First-principles data

monoclinic In2AlGaO6 (Pm)
functional: MACE-MPA-0 (machine-learned potential)
V/N: 12.2 A^3/atom

monoclinic Ga4InAlAs6 (Cm)
functional: DFT-LDA
V/N: 23.1 A^3/atom

monoclinic CoRuSi2 (P21)
functional: GGA-PBEsol
V/N: 11.9 A^3/atom

ZrN (P63/mmc)
functional: PET-OMAD-S (machine-learned potential)
V/N: 11.7 A^3/atom
measured: ZrN (Fm-3m): volume = 11.99 Å³/atom (diffraction)

cubic Ag4LaLi3 (Im-3m)
functional: PW91
V/N: 20.5 A^3/atom

trigonal GeC4Si3 (P3m1)
functional: SevenNet-0 (machine-learned potential)
V/N: 11.2 A^3/atom

monoclinic Sc4O3Se2S (C2)
functional: r2SCAN+D3(BJ)
V/N: 16.5 A^3/atom

trigonal Zn5Ni5Cd2 (P-3m1)
functional: GGA-PBEsol
V/N: 13.9 A^3/atom